GFN1-xTB (tight binding) run on CaF2-type CoSi₂, (111) biaxial strain, ε = -1% finished: volume = 14 Å³ per atom [experiment: unstrained CoSi2 (Fm-3m): volume = 12.87 Å³/atom (diffraction)]
GGA-PBEsol run on rhombohedral LuScTe₂ (R3̄m) finished: volume = 26 Å³ per atom
SevenNet-l3i5 (machine-learned potential) run on monoclinic Ga₆AlP₂As₅ (Cm) finished: volume = 23 Å³ per atom
PET-OMAD-S (machine-learned potential) run on tetragonal Ga₃N₂As (I4̄m2), (100) biaxial strain, ε = -1.5% finished: volume = 14 Å³ per atom